- CO2 (P4_2/mnm, tetragonal), at 2 GPa: rev-vdW-DF2 (remark: without LO-TO splitting) ω_max(Γ) 2336 cm^-1 [experiment: CO2 (alpha-CO2 (cubic), Pa-3): highest zone-centre phonon 2344 cm⁻¹ (film, 65 K, infrared transmission spectroscopy)]
- Sr2V2O7 (C2/m, monoclinic): PBEsol (remark: doubtful) average electron effective mass 2.11 m_e
- SrRhO6Br (P312, trigonal): r²SCAN unit-cell edge length a 5.092 Å, lattice parameter c 5.393 Å, ρ_calc 5.025 g/cm³, mean NN distance 1.954 Å
- La4Zn2Ga (R-3m, rhombohedral): r²SCAN elastic stiffness constant C33 80.50 GPa, elastic stiffness constant C44 12.69 GPa, isotropic Poisson ratio (VRH) 0.334, polycrystalline longitudinal elastic wave velocity v_l 3.100 km/s, shear sound speed (polycrystalline) 1.549 km/s, Debye temperature from elastic wave velocities 168.5 K
- C23H12F3NO6S4 (P-1, triclinic), at 2 GPa: OFR2 calculated smallest direct gap 0.841 eV
- ZnVPO6 (Cm, monoclinic): PBEsol lowest zone-center optical phonon frequency (negative if imaginary) -236.8 cm^-1, ε_∞ (isotropic average) 3.993, long-wavelength refractive index n_∞ averaged over polarisation directions 1.998
- CTe2 (Ibam), started as C2/c: rev-vdW-DF2 (remark: doubtful: it includes the strain energy of another functional's geometry) relative energy E_rel (reference: Ibam structure) 2.610 meV atom⁻¹
- Sr2CaBi2 (Cmc2_1, orthorhombic): TASK m_h* (harmonic average over directions) 0.301 m_e